DFT results

With GGA-PBEsol, we obtain for Ir6TiBaSi4 [No. 191] a mean atomic volume of 16.3 Å³ per atom. In the lab, unstrained TaAgO3 (R3c) shows a volume of 12.10 Å³/atom (diffraction). Calculations on TaAgO3 [No. 167] (uniaxial strain ∥ [0001]: +1.5%) with revTPSS yield a mean atomic volume of 12.2 Å³ per atom. With r²SCAN, we obtain for Co3Ru3WTa [No. 99] (biaxial ε_∥ = -0.75%, (001) plane) a mean atomic volume of 12.9 Å³ per atom. When SnPbO3 (Fd-3m) is measured, the volume is 15.39 Å³/atom (diffraction). With MACE-MPA-0 (machine-learned potential), we obtain for SnPbO3 [No. 155] a mean atomic volume of 15.4 Å³ per atom. Experiment gives unstrained Ag3AsSe3 (R3c) a volume of 23.06 Å³/atom (diffraction). Calculations on Ag3AsSe3 [No. 161] (biaxial ε_∥ = -1%, (0001) plane) with PET-MAD-S 1.6 (machine-learned potential) yield a mean atomic volume of 23.9 Å³ per atom. With GGA-PBE, we obtain for BiCoTe [No. 10] (uniaxial strain ∥ [100]: +1.2%) a mean atomic volume of 22.8 Å³ per atom. With vdW-DF-C09, we obtain for PbCdO2 [No. 99] a mean atomic volume of 16.6 Å³ per atom. Calculations on V3GeS4O [No. 187] with CHGNet 0.3.0 (machine-learned potential) yield a mean atomic volume of 17.5 Å³ per atom. Calculations on TiHfCs2Br6 [No. 164] with PET-OMat-S (machine-learned potential) yield a mean atomic volume of 34.0 Å³ per atom. Calculations on ordered Ga0.75Al0.25As [No. 156] with SevenNet-0 (machine-learned potential) yield a mean atomic volume of 23.7 Å³ per atom. With DFT-LDA, we obtain for AlIn2Sb3 [No. 119] a mean atomic volume of 31.4 Å³ per atom. With GGA-PBE, we obtain for Ti3C2 [No. 160] (biaxial ε_∥ = +2%, (0001) plane) a mean atomic volume of 12.5 Å³ per atom. In experiments on MgI2 (P-3m1), the volume is 34.18 Å³/atom (150 K, diffraction). Calculations on CdI2-type MgI2 with PBE+D3(BJ) yield a mean atomic volume of 33.5 Å³ per atom. Experimentally, K6Si2O7 (P21/c) at ambient pressure has a volume of 17.05 Å³/atom (diffraction). With MACE-MPA-0 (machine-learned potential), we obtain for K6Si2O7 [P21/c] (at 16 GPa) a mean atomic volume of 14.1 Å³ per atom. With PET-OMat-S (machine-learned potential), we obtain for GeAl2SiO6 [P-6m2] (at 3 GPa) a mean atomic volume of 10.7 Å³ per atom. Calculations on VTi2PbO7 [No. 11] with PBE+U yield a mean atomic volume of 12.5 Å³ per atom. With LAK, we obtain for ZrHf4C4N [No. 160] a mean atomic volume of 12.6 Å³ per atom. With GGA-PBEsol, we obtain for CuW3Ti2 [No. 5] (under 12 GPa) a mean atomic volume of 14.5 Å³ per atom. With DFT-LDA, we obtain for NbBaS3 [No. 194] a mean atomic volume of 21.7 Å³ per atom. With MACE-MPA-0 (machine-learned potential), we obtain for BiMn2SrO6 [No. 107] (uniaxial strain ∥ [100]: -3.6%) a mean atomic volume of 12.2 Å³ per atom. With GGA-PBEsol, we obtain for NbTa2N3 [No. 44] (uniaxial strain ∥ [001]: +1.2%) a mean atomic volume of 10.7 Å³ per atom. With r2SCAN+rVV10, we obtain for GeBi3SbSe7 [No. 156] a mean atomic volume of 27.4 Å³ per atom. Calculations on Ti2Si3C5 [No. 160] (biaxial ε_∥ = +3%, (0001) plane) with r²SCAN yield a mean atomic volume of 11.9 Å³ per atom. Calculations on AlInSc3N5 [No. 8] with GGA-PBE yield a mean atomic volume of 11.3 Å³ per atom. Calculations on W3NbS3Se5 [No. 8] (uniaxial strain ∥ [001]: -0.5%) with GFN1-xTB (tight binding) yield a mean atomic volume of 17.7 Å³ per atom. Calculations on ordered Hf0.5Ti0.5C [No. 59] with GGA-PBE yield a mean atomic volume of 11.5 Å³ per atom. When VO2 (P21/c) is measured, the volume is 9.84 Å³/atom (diffraction). Calculations on CaCl2-type VO2 [No. 58] with MACE-MPA-0 (machine-learned potential) yield a mean atomic volume of 10.3 Å³ per atom. Calculations on NiCo2Ti2Si4 [No. 156] (biaxial ε_∥ = -0.75%, (11-20) plane) with GGA-PBEsol yield a mean atomic volume of 13.6 Å³ per atom. Calculations on Mo3WTaP5 [No. 156] (biaxial ε_∥ = -2.4%, (10-10) plane) with PET-MAD-S 1.6 (machine-learned potential) yield a mean atomic volume of 14.3 Å³ per atom. Calculations on ordered Al0.2Sc0.8N [No. 87] with GGA-PBEsol yield a mean atomic volume of 10.7 Å³ per atom. As measured, unstrained VB2 (P6/mmm) has a volume of 7.82 Å³/atom (diffraction). With BLYP, we obtain for AlB2-type VB2 (biaxial ε_∥ = -2%, (0001) plane) a mean atomic volume of 8.0 Å³ per atom. With MACE-MPA-0 (machine-learned potential), we obtain for In5N2P2As [No. 119] a mean atomic volume of 22.3 Å³ per atom.